Simulation summary

1. GaAl2P2Sb in P3m1: PBEsol (remark: doubtful: the gap is so narrow that the bands may be crossed or inverted) calculated smallest direct gap 0.560 eV
2. tetragonal Sr4GeTe5 in I4/mmm, No. 139: evGW0@r2SCAN calculated smallest direct gap 1.598 eV
3. hexagonal CuCNS in P63mc, No. 186, +3.6% shear, axes [0001] and [1-100]: DD-r2SCANH calculated smallest direct gap 4.306 eV; vs experimental value: CuCNS (rhombohedral beta-CuCNS, R3m): smallest direct gap = 3.84 eV (film, UV-vis absorption)
4. Sn5SSe4 in I4/mmm: LC-ωPBE calculated smallest direct gap 3.504 eV
5. In2TeS in Pmn21: mTASK calculated smallest direct gap 2.193 eV
6. hexagonal LiF in P63/mmc, No. 194: HSE06 calculated smallest direct gap 9.918 eV; vs experimental value: LiF (Fm-3m): band gap = 14.0 eV
7. MgCd2Zn3S6 in P3m1: B3LYP calculated smallest direct gap 2.775 eV
8. cubic Ca3PBr3 in Pm-3m, No. 221, -1% uniaxial strain parallel to [001]: HSEsol calculated smallest direct gap 2.458 eV
9. rhombohedral Ti3La4O12 in R-3, No. 148, biaxial ε∥ = +2.25%, (0001) plane: r2SCAN+rVV10 calculated smallest direct gap 3.229 eV; vs experimental value: unstrained Ti3La4O12 (R-3): band gap = 3.95 eV (powder, diffuse reflectance onset)
10. monoclinic TaSc2LiO6 in P21/c, No. 14: PBEsol calculated smallest direct gap 3.949 eV
11. orthorhombic SnSiO4 in Cmmm, No. 65, P = 15 GPa: HSE06 calculated smallest direct gap 4.945 eV
12. orthorhombic PbGe3O8 in Cmmm, No. 65, cell parameters taken from SnGe3O8: PBEsol calculated smallest direct gap 0.776 eV
13. orthorhombic MgCaSeS in Amm2, No. 38, under uniaxial strain of -3.6% in the [010] direction, other dimensions fixed: r2SCANh calculated smallest direct gap 3.749 eV
14. BeCd2Te3 in Cc: HSE06 calculated smallest direct gap 2.346 eV
15. K2TlInBr4 in P2/m: HISS+SOC calculated smallest direct gap 3.702 eV
16. tetragonal InAsO4 in I41/a, No. 88: r2SCAN calculated smallest direct gap 2.323 eV